First-principles data

Crystal	Symmetry	System	experiment	Method	Volume [Å³/atom]
Ti2VSnSe8	P-3m1, No. 164	-	-	PBE+D3(BJ)	21.5
K2NaCl3	P-3m1, No. 164	-1.2% (0001) biaxial strain	-	r2SCAN+D3(BJ)	26.7
ordered Zr0.75Ti0.25O2	Amm2, No. 38	-	-	SevenNet-0 (machine-learned potential)	11.4
Ti4S5TeSe2	Cm	-	-	PBEsol	20.3
ScVMo2	P2/m, No. 10	-	-	r2SCAN	16.1
Ba2ScNbO6	P4/mmm, No. 123	-	-	PBEsol	13.8
ordered In0.25Ga0.75N	Pm, No. 6	uniaxial [010] strain of -1%	-	PBE	12.7
Sc5Al2P7	C2/m, No. 12	-	-	PET-OMAD-S (machine-learned potential)	17.6
ZrBr	R-3m, No. 166	+1.6% (0001) biaxial strain	unstrained ZrBr (R-3m): volume 24.86 Å³/atom (diffraction)	vdW-DF-cx	24.9
LiC	Immm	-1.5% biaxial strain in the (100) plane	unstrained LiC (Immm): volume 11.99 Å³/atom (diffraction)	PBEsol	11.1
ordered WS0.75Se1.25	Cm, No. 8	Cm-type order, 55% pairs of dissimilar atoms	-	PBE+D3(BJ)	19.0
HfTaNb4N6	Pm, No. 6	-	-	PET-OMAD-S (machine-learned potential)	10.6
ordered Ga0.5Sc0.5N	P3m1, No. 156	-	-	r2SCAN	13.0
Al2NP	P-6m2, No. 187	-	-	LDA	15.8
IrPt	R-3m, No. 166	-	-	r2SCAN	14.8
t-HfO2	-	+1.6% (001) biaxial strain	unstrained HfO2 (P21/c): volume 11.53 Å³/atom (diffraction)	SevenNet-l3i5 (machine-learned potential)	11.5
Li4BN2Cl	P4/mmm, No. 123	-	-	SCAN	17.3
AgAlMo2O8	P2/c, No. 13	-	-	PET-MAD-S 1.6 (machine-learned potential)	11.4
La5Si3	I4/mcm, No. 140	-	volume 28.05 Å³/atom (diffraction)	PET-OMat-S (machine-learned potential)	27.9
ordered W0.125Mo0.875N	P-6m2, No. 187	-0.8% (0001) biaxial strain	-	PBE	10.0
rutile-type TaO2	-	-	TaO2 (I41/a): volume 11.31 Å³/atom (diffraction)	MACE-MPA-0 (machine-learned potential)	12.0
ordered In0.25Ga0.625Al0.125N	P3m1, No. 156	-1.6% (0001) biaxial strain	-	PET-OMAD-S (machine-learned potential)	12.0
InGaO3	R32, No. 155	+1% (0001) biaxial strain	unstrained InGaO3 (P63/mmc): volume 11.42 Å³/atom (diffraction)	PBEsol	11.3
ZnSiN2	P-6m2	at 3 GPa	-	LDA	10.9
Pb3MgSnS5	I4mm, No. 107	+1% (100) biaxial strain	-	LDA	23.4
MnFe2Ni	P4/mmm, No. 123	-	-	MEAM (force field)	11.8
TaMnRuAl	F-43m, No. 216	-	-	RPBE	14.4
PdNiGe2	P21/m	-2.25% uniaxial strain along [010]	-	LDA	14.2
GaB3P4	P-43m, No. 215	-	-	rSCAN	13.6
Nb2C	Pnma	+2.25% biaxial strain in the (001) plane	-	PET-OMAD-S (machine-learned potential)	14.2
TiMo3CN3	P3m1, No. 156	-1.6% (0001) biaxial strain	-	PET-OMAD-S (machine-learned potential)	9.6
rutile MgF2	-	-	volume 10.73 Å³/atom (diffraction)	PBEsol	10.9